Computed values

1. CsCu3O2 in P-3m1, No. 164: HSE06 hybrid DFT calculated least direct gap 2.93 eV, calculated band gap with spin-orbit coupling 2.75 eV
2. NbNdO4 in C2/c, No. 15: r2SCAN meta-GGA bulk modulus 125 GPa
3. Nb2Fe3Al in P63/mmc, (11-21) surface: r2SCAN meta-GGA surface energy 2.59 J/m2
4. c-Hf3N4, (110) facet: r2SCAN meta-GGA surface energy 2.37 J/m2
5. GaNd2Te in R-3m, No. 166, (10-11) facet: r2SCAN meta-GGA surface energy 0.79 J/m2
6. CdIn2GeN4 in I-42m: HSE06 hybrid DFT complexity factor of the holes in HSE06 1.6, hole mass in HSE06, in the lightest direction 0.53 mₑ, hole mass in HSE06, in the heaviest direction 1.15 mₑ, least vertical distance from the holes' band to the next, near its edge, in HSE06 0.10 eV, assured complexity factor of the holes in HSE06 1.6, assured density-of-states mass of the holes in HSE06 1.10 mₑ
7. Ti6N in P-31m, no spin: r2SCAN meta-GGA density 4.65 g/cm³, cohesive energy 5.30 eV/atom, states at Fermi level 0.753 per eV per atom
8. Cu2Li in Fd-3m, No. 227, (100) facet: r2SCAN meta-GGA surface energy 1.25 J/m2
9. TmCuS2 in Pnma: HSE06 hybrid DFT (remark: 4f levels left out) calculated band gap 2.65 eV
10. V3AsTe3 in P63/m, no spin: r2SCAN meta-GGA density 6.61 g/cm³, cohesive energy 3.81 eV/atom, states at Fermi level 0.736 per eV per atom
11. Rh2Pt in Pnma, (012) surface: r2SCAN meta-GGA surface energy 2.25 J/m2
12. GaLa2Pt3Si4 in Ibam, No. 72: r2SCAN meta-GGA volume 18.4 Å³/atom
13. ordered Mg0.2Zn0.8Te in I-4m2, No. 119: r2SCAN+rVV10 formation energy -0.62 eV/atom
14. GaSTl in P31m, No. 157: r2SCAN+rVV10 density 7.19 g/cm³, energy above competing phases 156 meV/atom, cohesive energy 3.18 eV/atom, states at Fermi level 0.07 per eV per atom
15. SeSi2 in Pmmn, No. 59: HSE06 hybrid DFT calculated least direct gap 0.19 eV
16. Al3EuPd2 in P6/mmm, No. 191, (11-21) facet: r2SCAN meta-GGA surface energy 1.38 J/m2
17. B2 CoTi in Pm-3m, No. 221: r2SCAN meta-GGA bulk modulus 161 GPa; vs measured: bulk modulus 154 GPa
18. Ni3S3Tl in P6_3/m, No. 176, (13-40) facet, non-spin-polarized: r2SCAN meta-GGA surface energy 0.18 J/m2
19. Ca2O4Sn in Pbam, No. 55: r2SCAN meta-GGA electronic permittivity by r2SCAN 3.66
20. Ni2Si3 in P6_3/mmc, No. 194, C interstitial: r2SCAN meta-GGA binding energy of one added C atom -2.81 eV, volume that one added C atom takes up 4.6 Å³, change of the cell's net moment with one C atom added 0.00 μB
21. BaBiIn in P3m1, No. 156, (11-20) facet: RPBE (remark: relaxed again to a volume 9% larger than its try's) adsorption energy of O by RPBE -0.08 eV, adsorption energy of CO by RPBE -0.25 eV, adsorption energy of O less that of CO by RPBE 0.17 eV
22. Cu3P12RuSi8 in P1, No. 1: r2SCAN meta-GGA largest atomic moment 0.27 μB, magnetisation 0.00 T, lead of parallel spins over the best other order -28 meV per magnetic atom
23. Hg3SSe2 in Cc, No. 9: r2SCAN+rVV10 bulk modulus 56 GPa
24. Ag6AlMg2 in P4_2/mnm, No. 136: r2SCAN meta-GGA shear modulus 31 GPa, Young's modulus 83 GPa